Formula, Space group, Case, measured, Method, Theoretical bandgap [eV]
Nb2VCN2, Amm2, -, -, HSE06, 0.00
LuZr3Al8, P3m1, -, -, HSE06, 0.00
CuAu-ordered CuGaS2, P-4m2, -, "CuGaS2 (chalcopyrite, I-42d): band gap = 2.43 eV", B3PW91, 2.04
samarium oxybromide, P4/nmm, -, -, PBEsol, 0.00
Ga4AlP2As3, R3m, -, -, MS2, 1.42
gallium vanadate, I-4, -, -, HSE06, 5.30
Al3BP3As, Pmm2, -, -, HSE06, 1.41
TiMoPt6, P4/mmm, -, -, HISS, 0.00
Na2PbSb2, Ibam, -, -, HSE06, 0.00
GeTe2, Fdd2, -, "GeTe2 (amorphous): optical gap = 0.85 eV (film, as-deposited by vacuum evaporation, Tauc plot)", HSE06, 1.37
CaSc2In3, P4/mmm, -, -, HSE06, 0.00
A15 Cr3Pt, Pm-3n, under 4.5 GPa pressure, -, r2SCAN, 0.00
ScGa2AlN4, Cmmm, "+3% biaxial strain in the (010) plane, other dimensions held", -, evGW0@r2SCAN, 1.05
fluorite-type PtSn2, Fm-3m, -1.2% biaxial strain in the (110) plane, -, HSE06, 0.00
CsH2I, Pmmn, -, -, LDA, 4.55
La2PtAl3, R-3m, under 1 GPa pressure, -, WC, 0.00